Calculated properties

Compound & Space group & System & Theory & Result & observed \\
\hline
trigonal BaScCoO6 & P312 & on the lattice of BaScIrO6 & BEEF-vdW & net spin moment 0.44 Bohr magnetons per atom & - \\
cubic Cs2CdZnF6 & Fm-3m & - & PBEsol & calculated minimum direct band gap 3.328 eV & - \\
orthorhombic Mo4Co2NiAg & Pmm2 & - & PBEsol & average DOS within approximately ±0.4 eV of the Fermi level 0.877 states/eV per atom & - \\
orthorhombic H4Hg2As2BrCl & Pmm2 & - & r²SCAN+D3(BJ) & electron effective mass m* 0.43 mₑ & - \\
B3 beryllium selenide & - & -3% biaxial strain in the (111) plane & GFN1-xTB (tight binding) & average volume per atom 16.2 A^3/atom & - \\
monoclinic Ag2CuSiS2Se2 & C2 & - & PET-MAD-S 1.6 (machine-learned potential) & average volume per atom 21.6 A^3/atom & - \\
tetragonal indium(II) telluride & I4/mcm & - & PBEsol & average volume per atom 30.5 A^3/atom & InTe (Fm-3m): volume = 29.22 Å³/atom (diffraction) \\
hexagonal ZnTe (zinc telluride) & P6_422 & at 6 GPa & SevenNet-l3i5 (machine-learned potential) & average volume per atom 24.2 A^3/atom & ZnTe (F-43m) at ambient pressure: volume = 28.22 Å³/atom (diffraction) \\
rhombohedral Y4Ni2ZnGa & R-3m & - & r²SCAN & average DOS within approximately ±0.2 eV of the Fermi level 0.623 states/eV per atom; G_VRH 34.49 GPa; Young's modulus E in the Hill approximation 90.20 GPa; second-order elastic constant C11 124.9 GPa; second-order elastic constant C12 55.70 GPa; second-order elastic constant C13 54.29 GPa & - \\
Sn5Pb4Si3 & P3m1 & at 0.5 GPa & PBEsol & average DOS within approximately ±0.4 eV of the Fermi level 0.250 states/eV per atom & - \\
rhombohedral Rh4Sb4SeS3 & R3 & +3% biaxial strain in the (0001) plane & SCAN+rVV10 & reciprocal of the direction-averaged inverse hole effective mass 0.380 mₑ & - \\
trigonal GeSc4Se7 & P-3m1 & - & r²SCAN+rVV10 & calculated minimum direct band gap 1.647 eV & - \\
tetragonal Ge4SSeTe2 & P4/mmm & - & SevenNet-l3i5 (machine-learned potential) & frequency of the lowest Γ-point optical mode (negative values denote imaginary frequencies) -144.5 1/cm & - \\
ZrWCoSi2 & I-4m2 & +1.5% biaxial strain in the (001) plane & MACE-MPA-0 (machine-learned potential) & average volume per atom 15.6 A^3/atom & - \\
rhombohedral InGa6As3Sb4 & R3m & -3% biaxial strain in the (0001) plane, other dimensions held & r²SCAN & E(ε) − E(0) 23.54 meV/atom; direction-averaged in-plane stress σip (positive for tension) -4.860 GPa & - \\
tetragonal PtZnC4N4 & P4_2/mcm & at 3 GPa & PBEsol & reciprocal of the direction-averaged inverse hole effective mass 7.999 mₑ & - \\